Computed values

[r2SCAN] AlZn3AsSe3 (C222_1): G = 33 GPa, Young's modulus E = 85 GPa
[r2SCAN] GaMgCuSrS4 (P3_1): G = 27 GPa, Young's modulus E = 71 GPa
[r2SCAN] MoWO6 (P2_1/c): G = 47 GPa, Young's modulus E = 100 GPa
[r2SCAN+rVV10] PdSb2P6O22 (R-3): G = 50 GPa, Young's modulus E = 118 GPa
[r2SCAN+U+rVV10] Mn6Co15Ag7Ca4O42 (P3): G = 35 GPa, Young's modulus E = 95 GPa
[r2SCAN] VNiLiO4 (P4_122): G = 74 GPa, Young's modulus E = 188 GPa
[r2SCAN] BaZn3N3H6ClF4 (P1): G = 8 GPa, Young's modulus E = 22 GPa
[r2SCAN] MnWZr (Imma): G = 79 GPa, Young's modulus E = 206 GPa
[r2SCAN] Ni7Ta3Te2 (P-4m2): G = 33 GPa, Young's modulus E = 80 GPa
[r2SCAN+rVV10] rock-salt CrN: G = 196 GPa, Young's modulus E = 475 GPa; vs measured: Young's modulus 400 GPa (298 K)
[r2SCAN+rVV10] In3Al7Sb10 (Cm): G = 28 GPa, Young's modulus E = 73 GPa
[r2SCAN+rVV10] CsRb(SH)(SeH) (P2/c): G = 11 GPa, Young's modulus E = 27 GPa
[r2SCAN] Sn6Ag9Pt2Li7 (P3m1): G = 33 GPa, Young's modulus E = 85 GPa
[r2SCAN] Al7GaMn3CaTe16 (P1): G = 14 GPa, Young's modulus E = 36 GPa
[PBEsol] wurtzite GaP: G = 52 GPa, Young's modulus E = 130 GPa; vs measured: GaP (F-43m): shear modulus 55.3 GPa (isotropic average of measured elastic constants), Young's modulus 142 GPa
[r2SCAN+rVV10] TeSe2 (C2): G = 13 GPa, Young's modulus E = 34 GPa
[r2SCAN] ZrAl2BaO6 (P-1): G = 47 GPa, Young's modulus E = 121 GPa
[r2SCAN] LaO4N (P-62m): G = 33 GPa, Young's modulus E = 89 GPa
[r2SCAN] CuMg4Zn12Be2AlTe20 (I-4): G = 23 GPa, Young's modulus E = 59 GPa
[r2SCAN+rVV10] Hf4Ge6SbTe (Amm2): G = 72 GPa, Young's modulus E = 179 GPa
[r2SCAN] SnInCo3S2 (R-3m): G = 72 GPa, Young's modulus E = 178 GPa
[r2SCAN+rVV10] In2Ca5Sb6 (Pbam): G = 24 GPa, Young's modulus E = 61 GPa; vs measured: shear modulus 21.9 GPa (speed of sound)
[r2SCAN] Ta3C2N (P6_3/mmc): G = 228 GPa, Young's modulus E = 560 GPa
[r2SCAN+rVV10] Th4Ba2LiRbCO3F12 (Cmme): G = 50 GPa, Young's modulus E = 129 GPa
[r2SCAN] PdLaSe (P4/nmm): G = 19 GPa, Young's modulus E = 52 GPa
[r2SCAN+rVV10] InMg6LiTe8 (Imm2): G = 13 GPa, Young's modulus E = 34 GPa
[r2SCAN] LuZn8Co15S32 (R3m): G = 54 GPa, Young's modulus E = 139 GPa
[r2SCAN+rVV10] GaLu5Te4 (C2/m): G = 39 GPa, Young's modulus E = 98 GPa
[r2SCAN] Ta14Te7Se19 (R3): G = 37 GPa, Young's modulus E = 90 GPa
[r2SCAN+U] CdFe16Ge7O32 (P-43m): G = 65 GPa, Young's modulus E = 174 GPa
[r2SCAN] RuFe3Zr4Ge4 (P-42m): G = 77 GPa, Young's modulus E = 197 GPa
[PBEsol] AlTa7 (Im-3m): G = 61 GPa, Young's modulus E = 166 GPa